Computed values

At the HSE06 level, 36H-SiC shows a CBM effective mass of 0.48 m0. Experiment gives SiC (alpha, wurtzite, P63mc) an electron mass of 0.6 m_e (300 K).
At the RPA@r2SCAN level, K2CN2 (C2/m, monoclinic) shows a ΔEf of -0.52 eV atom⁻¹.
At the r2SCAN level, ZrTi5S8 (Cmmm) (-3% uniaxial strain along [001]) shows a mean atomic volume of 17.0 Å³ per atom.
According to B3PW91, beta-InSe has a computed bandgap energy of 1.58 eV. In experiments on InSe (P63/mmc), the band gap is 1.34 eV (single crystal, 17 K, optical absorption edge).